Direct gap, by material and method

SnS (Pnma): calculated: GGA-PBE 0.84 eV; PBE0 1.98 eV; LDA 0.79 eV; GW (G₀W₀@PBE) 1.09 eV; GGA-PBEsol 0.79 eV | lab: 1.3 eV (smallest direct gap, orthorhombic); 1.23 eV (smallest direct gap, 20 K, photoreflectance)
rock-salt ScN: calculated: r²SCAN+D3 1.27 eV; r²SCAN 1.29 eV; vdW-DF 1.06 eV; PBE0 2.68 eV; HSE 2.01 eV | lab: 2.1 eV (smallest direct gap, rock-salt)
orthorhombic Cu2ZnSiS4: calculated: HSE 2.67 eV; GGA-PBE 1.23 eV; LDA 1.31 eV; PBE0 3.35 eV; GGA-PBEsol 1.36 eV | lab: 3.32 eV (smallest direct gap, wurtz-stannite, 300 K); 3.39 eV (smallest direct gap, wurtz-stannite, single crystal, E perpendicular to c, extrapolated to 0 K, piezoreflectance); 3.48 eV (smallest direct gap, wurtz-stannite, single crystal, E parallel to c, extrapolated to 0 K, piezoreflectance)
α-SnS (Pnma): calculated: GGA-PBE 1.08 eV; GW (G₀W₀@r²SCAN) 1.69 eV; r²SCAN 1.47 eV; HSE 1.48 eV; mBJ 1.60 eV | lab: 1.3 eV (smallest direct gap, orthorhombic); 1.28 eV (smallest direct gap, orthorhombic puckered-layer (Pmcn), 300 K, polarized reflection/transmission); 1.5 eV (smallest direct gap, orthorhombic alpha)